Benchmark for RbHPO3F (P21/c)

### Volume
| source | value | notes |
|---|---|---|
| r²SCAN | 15.17 Å³/atom | calculated |
| expt. | 15.12 Å³/atom | diffraction |